Formula, Space group, Case, Method, Remark, Result, expt.
WC-type RuB, -, biaxially strained by +3.6% in the (11-20) plane, r2SCAN, -, lattice constant a 2.921 Å; lattice constant c 2.947 Å; density 8.779 g/cm³; mean distance to the nearest neighbour 2.210 Å; shortest distance from Ru to its first shell of neighbours 2.210 Å; longest distance from Ru to its first shell of neighbours 2.247 Å, "unstrained RuB (P-6m2): a = 2.851, c = 2.855 Å (experimental value quoted from the source's ref. 10)"
YSc2InN4, P4/mmm, -, PBEsol, -, elastic constant C33 348.4 GPa; elastic constant C44 135.3 GPa; Poisson's ratio (Hill average) 0.220; longitudinal speed of sound in a polycrystal 7.859 km/s; transverse speed of sound in a polycrystal 4.709 km/s; elastic Debye temperature 670.5 K, -
MoB3, R-3m, biaxially strained by +2.4% in the (0001) plane, r2SCAN, -, lowest optical phonon at the zone centre (negative if imaginary) 240.3 cm⁻¹, -
PtAg2Cu4, I4/mmm, -, LDA (VWN), -, calculated band gap 0.00 eV, -
Ti2S, P-3m1, using the Zr2S cell parameters, r2SCAN, doubtful, mean Fermi velocity 2.001 10⁵ m/s; Drude plasma energy (in the basal plane) 1.658 eV, -
Ta4GeSn3, P-43m, -, r2SCAN, -, density 8.178 g/cm³; mean distance to the nearest neighbour 2.583 Å; lattice constant a 6.162 Å; mean distance from the Ta site to its 4 nearest neighbours 2.672 Å, -
Ag2AlBTeSe3, P1, -, PET-OMAD-S (machine-learned potential), -, shear modulus (Hill average) 20.46 GPa; Young's modulus (Hill average) 54.47 GPa; highest zone-centre vibration of the computed cell 550.1 cm⁻¹; energy of mixing from Ag2AlBSe4 and Ag2AlBTe4 in the I-4 structure 6.286 meV/atom; Poisson's ratio (Hill average) 0.331; longitudinal speed of sound in a polycrystal 3.761 km/s, -
LiScSnPbO6, R3, -, SevenNet-l3i5 (machine-learned potential), -, shear modulus (Hill average) 55.54 GPa; Young's modulus (Hill average) 143.0 GPa; elastic constant C11 203.7 GPa; elastic constant C12 87.86 GPa; elastic constant C13 67.47 GPa; elastic constant C33 166.3 GPa, -
Sn2ZrF8, C2/m, -, HSE06+BSE, -, binding energy of the lowest direct exciton 1.055 eV; energy of the lowest bright exciton 4.044 eV; refractive index at 589 nm with excitons 1.881, -
As4O7, P-1, -, r2SCAN, doubtful: two programs disagree under PBEsol, lattice constant a 6.660 Å; lattice constant b 6.975 Å, -
Cs2AuAs, Cmcm, P = 2 GPa, rSCAN, -, volume 33.8 Å³ per atom, -
B3PAsSb, P3m1, P = 2 GPa, sX-LDA, -, calculated smallest direct gap 2.198 eV, -
HfMoTiN3, P-3m1, -, PET-OMAD-S (machine-learned potential), -, energy of formation -1.38 eV per atom, -
zincblende BeSe, F-43m, sheared by +1.5% between the [001] and [110] axes, HLE16, -, calculated band gap 4.06 eV, "unstrained BeSe (adamantine, F-43m): band gap = 4.3 eV (300 K)"
TiGeO4, I-4m2, biaxially strained by -3% in the (001) plane, rigid-ion Morse (force field), -, volume 10.7 Å³ per atom, -
SnSe2, Fd-3m, -, HSE06+D3(BJ), doubtful: it includes the strain energy of another functional's geometry, energy of formation -0.43 eV per atom, SnSe2 (P-3m1): formation enthalpy = -0.4308 eV/atom (298 K)